Measurements on ThOS (P4/nmm) find a volume of 17.62 Å³/atom (100 K, diffraction). We ran PBE0 on tetragonal thorium oxide sulfide (P4/nmm, no. 129) and found that its mean atomic volume is 18 A^3/atom.